Computed values

Compound & Space group & Case & Functional & Remark & Work function [eV] & measured \\
\hline
MoGeSi(110) surface & I4mm, tetragonal & 6.9 Å thick film & GGA-PBEsol & - & 4.29 & - \\
L12 Fe$_{3}$Ni(111) surface & - & 4.0 Å thick film & GGA-PBEsol & - & 4.91 & - \\
NbH & I4/mmm & (001) surface, 5.9 Å film & DFT-LDA & - & 3.55 & - \\
Sm-type Li(11-20) surface & - & 7.7 Å thick film & vdW-DF-cx & - & 2.25 & Li (phase not stated): work function 2.9 eV (polycrystal, flagged as not well substantiated, field emission) \\
ZrSnSe2Te2 & P2/m & sheet, 2 layers & DFT-LDA & - & 5.50 & - \\
Ni$_{2}$Ge(10-10) surface & P6$_{3}$/mmc, hexagonal & 10.5 Å thick film & GGA-PBE & - & 4.76 & - \\
W$_{2}$Mo$_{2}$Te$_{3}$Se$_{5}$ & - & two-dimensional crystal & GGA-PBEsol & doubtful & 4.83 & - \\
Sc4AlN5 & C2/m & (100) surface, 13.5 Å film & optB86b-vdW & - & 3.53 & - \\
Ge$_{4}$H & - & two-dimensional crystal, H → Cl in the outermost H layer & DFT-LDA & - & 5.69 & - \\
HfRe$_{2}$(10-10) surface & P6$_{3}$/mmc, hexagonal & 4.5 Å thick film & GGA-PBEsol & - & 4.20 & - \\
TiSi2-type TiGe$_{2}$(010) surface & - & 4.3 Å thick film & GGA-PBEsol & - & 4.67 & - \\
PdTa$_{2}$S$_{3}$Se$_{3}$ & Cm, monoclinic & two-dimensional crystal, 2L & PBE+D3(BJ) & doubtful & 5.31 & - \\
RhCo(11-20) surface & P-6m2, hexagonal & 6.5 Å thick film & GGA-PBEsol & - & 4.55 & - \\
IrCo$_{2}$Ni(110) surface & Pmmm, orthorhombic & 6.3 Å thick film & GGA-PBE & not the ground state & 5.13 & - \\
GeSiP$_{2}$(010) surface & Cm, monoclinic & 5.2 Å thick film & GGA-PBEsol & - & 5.08 & - \\
Ag & C2/m & (100) surface, 10.3 Å film & GGA-PBE & - & 4.21 & Ag (fcc, Fm-3m): work function 4.36 eV ((100) face, photoemission secondary electron cut-off) \\
Fe2SSe & P4mm & sheet, 2 layers & GGA-PBE & doubtful & 4.32 & - \\
Mn3Ir & P63/mmc & (0001) surface, 8.0 Å film & GGA-PBEsol & doubtful & 5.11 & - \\
Ag$_{3}$Zn(111) surface & Pm-3m, cubic & 9.2 Å thick film & GGA-PBE & - & 4.35 & - \\
beta-SbO$_{2}$(001) surface & C2/c, monoclinic & 11.7 Å thick film & GGA-PBE & - & 6.28 & - \\
ScTaC$_{2}$(11-20) surface & R-3m, rhombohedral & 9.5 Å thick film & GGA-PBEsol & - & 3.70 & - \\
SrSbSe$_{2}$F & P4/nmm, tetragonal & two-dimensional crystal, 2L & DFT-LDA & - & 5.11 & - \\
CoFe & - & (110)-oriented slab, ≈12 Å thick, Fe → Ru substitution at the outermost Fe sites & GGA-PBEsol & - & 5.01 & - \\
In & - & (110)-oriented slab, ≈10 Å thick, In → Ag substitution at the outermost In sites & GGA-PBE & - & 4.17 & - \\
SnSi$_{3}$(001) surface & Pmma, orthorhombic & 11.4 Å film with H-terminated surfaces & GGA-PBE & - & 3.87 & - \\
IrPt(10-10) surface & R-3m, rhombohedral & 6.3 Å thick film & DFT-LDA & - & 5.89 & - \\
CsCl-type TiZn(110) surface & - & 6.6 Å thick film & GGA-PBEsol & - & 4.41 & - \\
Ti2O & - & (10-11) film, about 11 Å thick, with Ni for the outermost Ti & GGA-PBE & - & 4.27 & - \\
LiGa$_{3}$(111) surface & Pm-3m, cubic & 9.3 Å thick film & vdW-DF-cx & - & 3.90 & - \\
Fe2AsPTe6 & - & sheet & RPBE & doubtful & 4.63 & - \\
rock-salt MnO & Fm-3m & (001) surface, 10.8 Å film & GGA-PBEsol & not the ground state & 3.09 & - \\
RuNiGeSi & P21 & (001) surface, 14.1 Å film & GGA-PBE & - & 4.47 & - \\